At the PET-OMat-S (machine-learned potential) level, monoclinic Ge3SiO8 (No. 12) (under +2.25% shear between [100] and [010]) shows an energy relative to the unstrained cell of 2.197 meV/atom and a shear stress of 3.360 GPa.
As measured, K2AgSbS4 (Pnn2) has a volume of 27.04 Å³/atom (diffraction). According to r²SCAN, K2AgSbS4 (Fddd) has a volume of 29 Å³ per atom.